Simulation summary

compound & space group & case & theory & volume per atom [Å³/atom] & measured \\
\hline
cubic ErRh3C & Pm-3m & - & LDA+U & 13.6 & - \\
hexagonal KCaCO3F & P-6m2 & - & DFT (r2SCAN) & 14.3 & volume 14.32 Å³/atom (293 K, diffraction) \\
cubic ZnHF & F-43m & - & PET-OMat-S (machine-learned potential) & 10.3 & - \\
rhombohedral MgGeN2 (magnesium germanium nitride) & R-3m & - & LAK & 9.5 & - \\
ZrNb3Si2Ge2 & Pmm2 & +1.6% biaxial strain in the (001) plane & DFT-PBEsol & 16.8 & - \\
orthorhombic Li2NiO2 & Immm & - & DFT-PBEsol & 9.2 & volume 9.39 Å³/atom (diffraction) \\
orthorhombic Sr2BiNbO6 & Pmm2 & - & SevenNet-0 (machine-learned potential) & 17.6 & - \\
monoclinic TaWCSi & C2/m & - & MACE-MPA-0 (machine-learned potential) & 12.9 & - \\
tetragonal Ca2Pb3Sn3 & P-4m2 & (001)-plane biaxial strain: -1.5% & DFT-PBEsol & 27.0 & - \\
Ba2PbHf3O9 & P4/mmm & - & MACE-MPA-0 (machine-learned potential) & 14.7 & - \\
hexagonal Nb3AlC2 & P6_3/mmc & (0001)-plane biaxial strain: -1% & CHGNet 0.3.0 (machine-learned potential) & 13.6 & - \\
tetragonal Bi (elemental bismuth) & P4/nmm & external pressure of 2 GPa & optB88-vdW & 33.6 & Bi (R-3m) at ambient pressure: volume 35.39 Å³/atom (diffraction) \\
MgTiPBr & Pmm2 & - & DFT-PBEsol & 25.0 & - \\
orthorhombic La2TiO5 & Pnma & - & PET-OMat-S+D3(BJ) (machine-learned potential) & 15.4 & volume 15.46 Å³/atom (293 K, diffraction) \\
W4N3 & I4/mmm & - & DFT (r2SCAN) & 11.2 & - \\
delafossite ScCuO2 & R-3m & - & CHGNet 0.3.0 (machine-learned potential) & 13.0 & volume 12.75 Å³/atom (diffraction) \\
monoclinic Pt3NiGeSi3 & Pm & external pressure of 4 GPa & DFT-PBEsol & 14.2 & - \\
cubic TaZn3 & Pm-3m & - & DFT-PBEsol & 14.5 & - \\
lonsdaleite-type elemental tin & - & - & DFT (r2SCAN) & 35.2 & Sn (I41/amd): volume 27.05 Å³/atom (diffraction) \\
rhombohedral CaB2MnO6 & R-3 & - & PBE+U & 10.4 & - \\
trigonal Ga2AlAs2Sb & P3m1 & +1% strain applied along the [11-20] axis & DFT (r2SCAN) & 24.9 & - \\
GeC2O6 & C222 & - & DFT (r2SCAN) & 10.5 & - \\
tetragonal Fe6CoPt & P4/mmm & (100)-plane biaxial strain: +1.6% & EAM (force field) & 11.7 & - \\
tetragonal hafnium dioxide & - & - & PET-OMat-S+D3(BJ) (machine-learned potential) & 11.0 & HfO2 (P21/c): volume 11.53 Å³/atom (diffraction) \\